Formula  Symmetry  Case  measured  Method  Result
BeCCa  P4/nmm, No. 129  -  -  r²SCAN  cell volume per atom 14 Å3/atom
Cl6Cs2LiMn  I4/mmm, No. 139  -  -  r2SCAN+U  density 3.34 g/cm³; decomposition energy (negative if stable) 11 meV atom⁻¹
Rb2RuBr4F2  I4/mmm  -  -  r2SCAN+rVV10  calculated energy gap 0.9 eV
ZrNCl  R-3m  -  smallest direct gap = 3.4 eV (at an unstated temperature, by optical absorption)  HSE06  calculated E_g^dir 3.15 eV; density 4.10 g/cm³; decomposition energy (negative if stable) -184 meV atom⁻¹
Ca2F7Y  P-1, No. 2  -  -  PBEsol  net magnetization 0.0 Bohr magnetons per atom
F6Fr2Ti  R-3m, No. 166  -  -  HSE06  calculated E_g^dir 7.31 eV; density 5.12 g/cm³; decomposition energy (negative if stable) 6 meV atom⁻¹
Co2IrPd2  I4/mmm  -  -  r²SCAN  cell volume per atom 13 Å3/atom
cuprostibite (dicopper antimonide)  -  -  band gap = 0 eV (a metal, no gap)  r2SCAN+D4  calculated energy gap 0.0 eV
Ti10Mo3Al7  R-3m  -  -  PBE  density 4.93 g/cm³; decomposition energy (negative if stable) 36 meV atom⁻¹; cohesive energy of the solid 5.13 eV atom⁻¹; DOS at the Fermi level 0.73 per eV per atom
YPtIn  P-62m  no spin  -  r²SCAN  bulk modulus 110 GPa
AgMgP  F-43m, No. 216  -  -  r²SCAN  net magnetization 0.0 Bohr magnetons per atom
AuKLu2O4  P-6m2, No. 187  -  -  r2SCAN+rVV10  net magnetization 0.0 Bohr magnetons per atom